{"compound": "NaNbO₃", "space_group": "#14", "method": "PBE", "atomic volume [A^3/atom]": 12, "observed": "NaNbO3 (Pbcm): volume 11.88 Å³/atom (diffraction)"}
{"compound": "CsTaCl6", "space_group": "P4/nmm", "method": "r²SCAN+rVV10", "magnetization M [μB/atom]": 0.0}